Simulation summary

| compound | space group | case | theory | remark | result | expt. |
|---|---|---|---|---|---|---|
| MgSn2As2 | Cmc2_1 | - | MACE-MPA-0 (machine-learned potential) | - | bulk modulus 35 GPa | - |
| Cu2ZnHfS4 | I-42m | +0.8% biaxial strain in the (001) plane | r2SCAN | - | (001) out-of-plane strain -1.120 % | - |
| ordered BiTa0.5Nb0.5O4 | P2 | - | r2SCAN | - | heat of formation -2.34 eV/atom | - |
| Cd3SSeTe | Imm2 | on the lattice of Hg3SSeTe | PBEsol | - | frequency of the lowest Γ-point optical mode (negative values denote imaginary frequencies) 36.52 cm^-1 | - |
| MoMn3Ge2C2 | P3m1 | - | r2SCAN | - | density ρ 7.630 g/cm^3; average nearest-neighbor distance 2.161 Å; unit cell dimension a 3.023 Å; cell length c 11.83 Å; average distance from the Mo site to its 3 nearest neighbors 2.122 Å | - |
| CaTlInBr2Cl2 | Cm | - | r2SCAN | - | average electronic part of the relative permittivity 3.665; n_∞ (orientational average) 1.915 | - |
| HgP2 | P63/mmc | at 8 GPa | HSE06+D3(BJ) | doubtful: it relaxed to a cell whose proportions differ from the given one's by over 8%; without LO-TO splitting | highest optical phonon frequency at Γ 519 cm^-1 | - |
| Sr2Zn3 | P-3m1 | - | r2SCAN | - | D(E) averaged from about 0.2 eV below to about 0.2 eV above E_F 0.704 states/eV per atom; polarization-averaged intraband plasma energy 4.706 eV; ab-plane unscreened plasma frequency 5.280 eV; direction-averaged resistivity scaling figure of merit (ρ_0λ) 15.19 10⁻¹⁶ Ω m²; ρλ figure of merit for basal-plane transport 12.37 10⁻¹⁶ Ω m²; (ρλ)_c 27.83 10⁻¹⁶ Ω m² | - |
| K2LaYO4 | P2/m | +2.25% shear strain between [010] and [001] | DD-RSH-CAM | - | calculated band gap 6.84 eV | - |
| AuGeAs | P3m1 | - | r2SCAN | - | volume 19.2 Å3/atom | - |
| CrSiTe3 (chromium silicon telluride) | R-3 | - | PBEsol+SOC | - | net spin moment 0.60 μ_B/atom | saturation moment per atom = 0.572 μB (single crystal, 2 K, SQUID magnetometry) |
| Ba2PdLi | R3m | on the lattice of Ba2NiLi | AM05 | - | calculated band gap 0.00 eV | - |